DFT results

r2SCAN+U run on Ba2Mg2MnF10 (C2/m) (remark: the magnetic order is undecided) finished: largest site-resolved magnetic moment = 4.18 Bohr magnetons, net magnetization = 0.28 T, energy change from FM to the most stable non-FM ordering = 0.0 meV per magnetic atom
r2SCAN run on BaIr2Si2 (P21/c), (110) surface plane finished: r²SCAN adsorption energy E_ads of molecularly adsorbed CH4 = -0.13 eV
r2SCAN run on Ag2(NO3)Br (Pnma) finished: volume = 15.9 A^3/atom; vs measured: volume = 16.09 Å³/atom (diffraction)
r2SCAN run on SrZnOS (P63mc), (20-21) surface (remark: may be polar) finished: E_surf = 0.74 J/m²
r2SCAN run on Hf8Zr7TaO32 (P1) finished: ΔEf = -3.68 eV atom⁻¹
r2SCAN, against HSE06's band edges run on Zn2SnSiP4 (I-4), Cu on Zn's site finished: acceptor level above the VBM = 0.52 eV, deepest defect level measured from the nearest band edge = 0.52 eV
r2SCAN run on La2Rh3Si5 (Ibam), neutral vacancy on the La sublattice finished: net magnetic moment of the vacancy supercell relative to the pristine supercell = 0.00 Bohr magnetons
r2SCAN run on Cu2Ga2Te3S (C2) finished: mass density = 5.68 g/cm3, energy relative to competing phases = 31 meV/atom, E_coh = 3.31 eV atom⁻¹